Calculations on Hf2N4TiZr in R3m with DFT (PBEsol) yield a DOS within ~0.2 eV of EF of 0.314 states/eV per atom.
Calculations on MoN4NbTi2 in P3m1 (uniaxially strained by +1% along [1-100]) with DFT (PBE) yield an a of 2.917 Å, a unit-cell edge length c of 11.17 Å, a ρ of 6.921 g/cm3, an average distance from each atom to its closest neighbor of 2.153 Å, a shortest Mo–X distance (X in the first shell) of 2.150 Å and a distance from molybdenum to the furthest atom in its first coordination sphere of 2.173 Å.
With DFT (PBE), we obtain for KBiSn2O6 in Pmm2 an electron effective mass m* of 0.31 mₑ.
Calculations on HfO4Sn in P2/c with DFT (PBEsol) yield a ΔEf of -2.66 eV/atom.
With DFT (PBE), we obtain for Li16Ta2N8O in R-3 (-0.75% biaxial strain in the (0001) plane) an a of 5.935 Å, a unit-cell edge length c of 25.64 Å, a ρ of 3.827 g/cm3, an average distance from each atom to its closest neighbor of 2.005 Å, a shortest O–X distance (X in the first shell) of 1.988 Å and a distance from oxygen to the furthest atom in its first coordination sphere of 2.028 Å.
Calculations on ReS8W3 in P-6m2 with PBE+D3(BJ) yield a ρ of 7.955 g/cm3, an average distance from each atom to its closest neighbor of 2.405 Å, an a of 3.152 Å, a unit-cell edge length c of 24.11 Å and a W-site bond length averaged over the 6 nearest neighbours of 2.408 Å.
With DFT (PBE), we obtain for CdO4SnZn2 in P1 a ρ of 5.953 g/cm3, an average distance from each atom to its closest neighbor of 2.056 Å, an a of 3.457 Å, a b of 6.210 Å, a unit-cell edge length c of 6.450 Å and a Sn-site bond length averaged over the 4 nearest neighbours of 2.295 Å.
With GLLB-SC, we obtain for Cd2ZnS2Se in P3m1 (+0.75% biaxial strain in the (0001) plane) a calculated E_gap of 1.69 eV.
With DFT (PBE), we obtain for Rb2SnF6 (rubidium hexafluorostannate) in P-3m1 (remark: without LO-TO splitting) an ω_max(Γ) of 523 1/cm.
Calculations on AgLiO in I4/mmm (initially I4/mmm) with DFT (PBEsol) (remark: doubtful: it includes the strain energy of another functional's geometry) yield a ΔEf of -1.05 eV/atom.
Calculations on In4SSe3 in P3m1 with PBE+D3(BJ) yield a harmonic mean of the directional hole effective masses of 0.142 mₑ, a G_VRH of 15.27 GPa, a Hill Young's modulus EH of 38.66 GPa, an elastic constant C11 of 65.20 GPa and an elastic constant C12 of 22.78 GPa.
Calculations on Al2Ni3 in P4/mmm (+2.25% biaxial strain parallel to (001)) with DFT (PBE) yield a DOS within ~0.2 eV of EF of 0.717 states/eV per atom and a spin polarization around the Fermi energy of -11.48 %.
When unstrained Sb2Te3 (R-3m) is measured, the volume is 31.97 Å³/atom (302 K, diffraction). Calculations on Sb2Te3 in R-3m (+3% uniaxial strain along [11-20]) with PBE+D3(BJ) yield a mean atomic volume of 31.7 A^3/atom.
Calculations on Ge3Ru4Si in R3 (+2% biaxial strain parallel to (11-20), zero out-of-plane strain) with HSE06 hybrid DFT (remark: doubtful: the step to a band edge, which was taken from another method's bands, may not hold here) yield a calculated E_gap of 0.56 eV.
Calculations on C3N4Nb2Ti5 in R3m (under an applied pressure of 16 GPa) with r2SCAN meta-GGA yield a mean atomic volume of 9.7 A^3/atom.
With PBE0@PBE, we obtain for Al2LaO6Y in P4/mmm a calculated smallest direct gap of 6.056 eV.
With HSE06 hybrid DFT, we obtain for Mn2SeTe in P2/m (uniaxially strained by -1.5% along [001]) a magnetization M of 0.00 μ_B/atom.
Experimentally, AlAs (F-43m) has a volume of 22.67 Å³/atom (diffraction). Calculations on zinc-blende AlAs in F-43m with DFT (PBE) yield a mean atomic volume of 23.8 A^3/atom.
With MACE-MPA-0 (machine-learned potential), we obtain for Al2As2InSb in Imm2 (-3% [001] uniaxial strain, lateral dimensions fixed) a strain energy per atom of 6.607 meV atom⁻¹ and an applied uniaxial stress (σ > 0 for tension) of -2.618 GPa.
With DFT (PBEsol), we obtain for CrN in I4/mmm (at 10 GPa) a volume change of -3.398 %.
With PET-OMat-S (machine-learned potential), we obtain for Zr4MgAlC2 in P-6m2 a G_VRH of 56.15 GPa, a Hill Young's modulus EH of 141.0 GPa, an elastic constant C11 of 208.4 GPa, an elastic constant C12 of 61.53 GPa, an elastic constant C13 of 39.14 GPa and an elastic constant C33 of 174.3 GPa.
Calculations on Ag5Br2N in R-3m (at the lattice parameters of Ag5NI2) with DFT (PBE) yield a DOS within ~0.2 eV of EF of 0.201 states/eV per atom.
With DFT-LDA, we obtain for a sheet of TiSnS2Se2 a DOS within ~0.2 eV of EF of 0.171 states/eV per atom.
In the lab, unstrained ZnSiO3 (C2/c) shows a volume of 11.05 Å³/atom (diffraction). Calculations on ZnSiO3 (zinc metasilicate) in C2/m (uniaxially strained by +1% along [010]) with rigid-ion Morse (force field) (remark: doubtful: it relaxed to a cell whose proportions differ from the given one's by over 8%) yield a mean atomic volume of 10.8 A^3/atom.